Computed values

## Ta3NbO10 (Pm)
RPBE results
remark: doubtful: it includes the strain energy of another functional's geometry
ΔHf: -2.65 eV per atom

## CdCl2-type nickel chloride
LDA results
VRH shear modulus G: 18.43 GPa
modulus of elasticity (Hill average): 47.92 GPa
stiffness matrix element C11: 115.9 GPa
stiffness matrix element C12: 38.72 GPa
stiffness matrix element C13: 17.58 GPa
stiffness matrix element C33: 39.19 GPa

## GeSi3 (C2/m), 2 GPa
GGA-PBEsol results
average volume per atom: 20.3 Å³/atom

## RhP4 (Immm)
PBE+D3(BJ) results
ΔHf: -0.01 eV per atom

## Hg6SeS2Te3 (P31m)
SevenNet-0 (machine-learned potential) results
remark: without LO-TO splitting
ω_max(Γ): 226 cm^-1

## titanium nitride (TiN)
LDA results
cell parameter a: 4.177 Å
D_calc: 5.639 g/cm3
average nearest-neighbor distance: 2.089 Å
minimum first-shell distance around N: 2.089 Å
maximum first-shell bond length around nitrogen: 2.089 Å
expt.: a = 4.23 Å, density 5.4 g/cm³ (face-centred cubic, 298 K)

## W5Mo2N7 (P-6m2), under +4.5% shear between [0001] and [11-20]
GGA-PBEsol results
electronic density of states near the Fermi level (within about 0.4 eV): 0.522 states/eV per atom
strain energy: 6.965 meV/atom
shear stress: 4.588 GPa

## AuScO2 (R-3m)
GGA-PBE results
remark: doubtful: it includes the strain energy of another functional's geometry
ΔHf: -2.21 eV per atom

## Mn3Ni5 (Im-3m)
GGA-PBEsol results
average volume per atom: 11.4 Å³/atom

## InAlSb2 (R3m), constrained to the GaAlSb2 lattice
PET-OMAD-S (machine-learned potential) results
stiffness matrix element C44: 18.37 GPa
polycrystalline Poisson's ratio ν (Hill average): 0.355
polycrystalline longitudinal sound velocity: 4.189 km/s
shear sound speed (polycrystalline): 1.986 km/s
elastic-constant Debye temperature TD: 216.9 K

## lanthanum yttrium oxide (LaYO3) (P3m1)
GGA-PBEsol results
stiffness matrix element C33: 151.9 GPa
stiffness matrix element C44: 72.08 GPa
polycrystalline Poisson's ratio ν (Hill average): 0.363
polycrystalline longitudinal sound velocity: 5.458 km/s
shear sound speed (polycrystalline): 2.528 km/s
elastic-constant Debye temperature TD: 346.6 K

## Mo3Fe3C (Fd-3m)
GGA-PBE results
net magnetization: 0.08 Bohr magnetons per atom

## mercury thiogallate (HgGa2S4) (Ama2), (001) plane strained biaxially by +1.2%
PET-OMAD-S (machine-learned potential) results
strain energy: 0.786 meV/atom
average in-plane stress (tensile positive): 0.473 GPa

## AlPS2Te2 (C2), (001) plane strained biaxially by -1.5%
HSE results
computed band gap Eg: 1.03 eV

## NaH2As3O9 (P-1), (001) plane strained biaxially by +1%
GGA-PBEsol results
strain energy: 0.553 meV/atom
average in-plane stress (tensile positive): 1.026 GPa

## Pb2HfZrO6 (P4/mmm), 4 GPa
GGA-PBEsol results
average volume per atom: 13.7 Å³/atom

## AgInI2, sheet, uniaxial ε = -0.8% along the shortest lattice translation
LAK results
remark: doubtful: the k-points may have missed a band edge, or a crossing of bands
electron effective mass m*: 0.56 m_0

## In6As5Sb (P3m1)
LDA results
ΔHf: -0.18 eV per atom

## B2 rubidium bromide
GW (G0W0 from LDA) results
computed smallest direct gap: 6.502 eV
expt.: RbBr (Fm-3m): band gap 7.7 eV (single crystal)

## wurtzite aluminum antimonide
PET-OMat-S (machine-learned potential) results
VRH shear modulus G: 27.84 GPa
modulus of elasticity (Hill average): 69.77 GPa
stiffness matrix element C11: 87.40 GPa
stiffness matrix element C12: 31.85 GPa
stiffness matrix element C13: 22.03 GPa
stiffness matrix element C33: 97.18 GPa
expt.: AlSb (F-43m): shear modulus 31.9 GPa, Young's modulus 83 GPa (polycrystal, 298 K)

## KSrHfBiO6 (F-43m)
SevenNet-0 (machine-learned potential) results
ΔHf: -2.27 eV per atom

## Nb2ZrGeO8 (Pmm2)
GGA-PBEsol results
ΔHf: -2.50 eV per atom

## Fe6PtNi (P4/mmm)
EAM (force field) results
remark: doubtful: it relaxed to a cell whose proportions differ from the given one's by over 8%; without LO-TO splitting
ω_max(Γ): 321 cm^-1

## defect chalcopyrite cadmium thioaluminate (I-4), 6 GPa
GGA-PBE results
computed smallest direct gap: 3.135 eV
expt.: CdAl2S4 (tetragonal, I-4) at ambient pressure: band gap 4.2 eV (approximate)